Simulation summary

When PbSn2Si in Pmm2 (uniaxial [010] strain of +2.25%) is calculated with DFT (PBEsol), the density of states within about 0.2 eV of the Fermi level is 0.120 states/eV per atom, the energy relative to the unstrained cell is 2.709 meV/atom and the uniaxial stress, positive in tension is 1.200 GPa.
When ZrCaSb2 in R-3m is calculated with TPSS, the density of states within about 0.2 eV of the Fermi level is 0.242 states/eV per atom and the mean Fermi velocity is 6.038 10⁵ m/s.
We ran DFT (PBE) on CoPdF4 in Cmmm (+0.5% biaxial strain in the (001) plane) and found that its density of states within about 0.2 eV of the Fermi level is 0.614 states/eV per atom, its spin polarisation near the Fermi level is -9.07 %, its largest spin moment on one atom is 2.540 μB, its energy relative to the unstrained cell is -20.02 meV/atom and its mean in-plane stress, positive in tension is 0.445 GPa.
We ran PW91 on a sheet of TiOCl (on the lattice of VOCl) and found that its density of states within about 0.2 eV of the Fermi level is 0.481 states/eV per atom.
We ran WC on Cu5FBr4 in I4/mmm (under 6 GPa pressure) and found that its density of states within about 0.2 eV of the Fermi level is 0.046 states/eV per atom.
We ran DFT (PBEsol) on iron monoboride in Pnma (uniaxial [001] strain of +1%) and found that its density of states within about 0.2 eV of the Fermi level is 0.801 states/eV per atom, its spin polarisation near the Fermi level is -77.07 %, its largest spin moment on one atom is 1.163 μB, its energy relative to the unstrained cell is 1.018 meV/atom and its uniaxial stress, positive in tension is 4.004 GPa. As measured, unstrained FeB (Pnma) has an ordered moment of 1.1 μB (for Fe, 4 K, magnetisation).
When Mo3Ta3N4 in P4mm (uniaxial [110] strain of +0.5%) is calculated with DFT (r2SCAN), the density of states within about 0.2 eV of the Fermi level is 0.309 states/eV per atom, the energy relative to the unstrained cell is 0.559 meV/atom and the uniaxial stress, positive in tension is 3.055 GPa.
When Mg4Pd in Ccce is calculated with rev-vdW-DF2, the density of states within about 0.2 eV of the Fermi level is 0.418 states/eV per atom.